First-principles data

Hf2Co4Ga3 (0 1 0) in C2/m, film thickness 6.4 Å by PBEsol → mean distance to the nearest neighbour 2.445 Å, distance between the film's outermost nuclei 4.837 Å, shortest distance between two atoms 2.406 Å
Mg3PtPd, (001) film, about 9 Å thick ({110} on the underlying tetragonal axes), with Zn for the outermost Mg by HSE12s → density of states within about 0.2 eV of the Fermi level 0.336 states/eV per atom
TaNb2WC4 in R3m by PBEsol → density of states within about 0.2 eV of the Fermi level 0.344 states/eV per atom, shear modulus (Hill average) 217.6 GPa, Young's modulus (Hill average) 538.7 GPa, elastic constant C11 617.1 GPa, elastic constant C12 183.6 GPa, elastic constant C13 227.7 GPa
Sc4Rh3Cu in P4/mmm, neutral Cu-on-Sc antisite (14-fold site), 32-atom cell by PBEsol+DMFT → largest lasting moment of a d shell in the paramagnet 0.025 μB, largest instantaneous moment of a d shell 1.177 μB
CaIrGa4 (0 0 1) in Pmma, film thickness 6.9 Å by r2SCAN → theoretical band gap 0.00 eV
Nb5Te4 in I4/m, Al incorporated on the Nb sublattice (7-fold site), dopant: Al, 10% by optB88-vdW → density of states within about 0.4 eV of the Fermi level 0.470 states/eV per atom
DyCo2Si2 (1 0 0) in I4/mmm, film thickness 3.8 Å by PBEsol → work function 4.21 eV
Ti6CO2 (0 0 1) in Pnnm, film thickness 13.3 Å by r2SCAN → mean distance to the nearest neighbour 2.053 Å, distance between the film's outermost nuclei 11.83 Å, shortest distance between two atoms 1.948 Å
ordered Hf0.5Ti0.5O2 in I41md by PBE0 → bulk modulus 230 GPa [experiment: Hf0.5Ti0.5O2 (columbite-type (alpha-PbO2), disordered cations, Pbcn): bulk modulus = 147 GPa (ceramic, 300 K, high-pressure x-ray diffraction)]
Ta3Nb2VC6 in P3m1, Ti incorporated on the Ta sublattice (site 2 of 3), 1/12 substitution by PBEsol → substitution energy -0.85 eV
LaIrSn3 (1 0 0) in I4mm, film thickness 9.5 Å by r2SCAN → surface energy 0.79 J/m2
Pd5CuAs in P4/mmm, Al incorporated on the As sublattice, 1/4 substitution by PBEsol+DMFT → largest lasting moment of a d shell in the paramagnet 0.022 μB, largest instantaneous moment of a d shell 0.704 μB